{"compound": "AgAsGa2S2", "space_group": "I-4m2, no. 119", "system": "at 1 GPa", "method": "r2SCAN", "lowest zone-center optical phonon frequency (negative if imaginary) [cm^-1]": 42.16}
{"compound": "O4RhScZn", "space_group": "Imma, no. 74", "system": "+1.5% biaxial strain parallel to (100), zero out-of-plane strain", "method": "HSE06", "computed smallest direct gap [eV]": 2.574}
{"compound": "BaMnP", "space_group": "P4/nmm", "method": "r2SCAN", "N(E) within ~0.2 eV of EF [states/eV per atom]": 0.563, "spin polarization near EF [%]": -52.67, "largest local spin magnetic moment μ_spin [μB]": 2.232}
{"compound": "IrNi3", "space_group": "Pm-3m, no. 221", "method": "r2SCAN+rVV10", "remark": "doubtful", "mean Fermi velocity ⟨vF⟩ [10⁵ m/s]": 2.606}
{"compound": "ordered Zr0.5Ti0.5Si", "space_group": "Pmn21, no. 31", "method": "PBEsol", "Debye temperature ΘD from the average sound velocity [K]": 585.9}
{"compound": "full-Heusler AuBa2Sb", "system": "+4.5% biaxial strain parallel to (001), zero out-of-plane strain", "method": "TM", "total energy per atom referenced to zero strain [meV per atom]": 34.29, "average in-plane normal stress (+ tensile, − compressive) [GPa]": 3.357}
{"compound": "AlGaInN5Sc2", "space_group": "Cm, no. 8", "method": "SCAN+rVV10", "orientationally averaged effective hole mass (harmonic average) [m_0]": 0.648}
{"compound": "PdNb2S4Te2", "space_group": "C2/m", "method": "HSE06+D3(BJ)", "computed energy gap [eV]": 0.00}
{"compound": "Sr2Au", "space_group": "I4/mcm", "method": "PBEsol", "mean atomic volume [Å3/atom]": 34.2}
{"compound": "S3Se3VZr2", "space_group": "P1, no. 1", "method": "r2SCAN", "magnetic moment [μB per atom]": 0.11}
{"compound": "GaInMo2O6", "space_group": "Pm, no. 6", "method": "PBEsol", "mean atomic volume [Å3/atom]": 12.9}
{"compound": "ordered Ge2.5Si0.5C", "space_group": "R3m, no. 160", "method": "BLYP", "mean atomic volume [Å3/atom]": 18.5}
{"compound": "ordered Hf0.25Ti0.75O2", "space_group": "P2/m, no. 10", "method": "PBEsol", "mean atomic volume [Å3/atom]": 10.8}
{"compound": "CuRu3Si2", "space_group": "P4/mmm, no. 123", "method": "PET-MAD-S 1.6 (machine-learned potential)", "bulk modulus K [GPa]": 219}
{"compound": "O4PbSi", "space_group": "P-421m, no. 113", "method": "DD-PBE0", "computed smallest direct gap [eV]": 1.820}
{"compound": "AuGa2InLa", "space_group": "Imm2, no. 44", "method": "r2SCAN", "λep": 0.358, "electron mean free path λ (300 K) [nm]": 10.22}
{"compound": "Ni3PdTl8", "space_group": "Pm-3m, no. 221", "method": "PBEsol", "remark": "doubtful", "N(E) within ~0.4 eV of EF [states/eV per atom]": 0.526}
{"compound": "K2Se", "space_group": "Fdd2, no. 43", "method": "RS-DDH", "computed energy gap [eV]": 3.86}
{"compound": "PbFCl-type LaSeF", "space_group": "P4/nmm", "method": "HSE06", "computed smallest direct gap [eV]": 1.994, "measured": "band gap = 2.3 eV (powder, diffuse reflectance)"}
{"compound": "BrCl2I3Sc2", "space_group": "P1, no. 1", "method": "PBE0-1/3", "computed energy gap [eV]": 4.65}
{"compound": "Cd2KRbS4Sr", "space_group": "Cm, no. 8", "method": "PBEsol", "isotropic aggregate VS [km s⁻¹]": 1.870, "Debye temperature ΘD from the average sound velocity [K]": 205.9}
{"compound": "Ge2O6ScTa", "space_group": "Amm2, no. 38", "method": "LDA", "orientationally averaged effective hole mass (harmonic average) [m_0]": 0.774}
{"compound": "Ba2H2S", "space_group": "P-3m1, no. 164", "method": "r2SCAN", "lowest zone-center optical phonon frequency (negative if imaginary) [cm^-1]": 71.34, "average high-frequency dielectric constant": 3.871, "long-wavelength refractive index n∞ averaged over polarisation directions": 1.968, "Δn (ne − no)": 0.006}
{"compound": "OV2", "space_group": "P-3m1, no. 164", "method": "HSE06", "N(E) within ~0.2 eV of EF [states/eV per atom]": 0.384, "mean Fermi velocity ⟨vF⟩ [10⁵ m/s]": 4.494}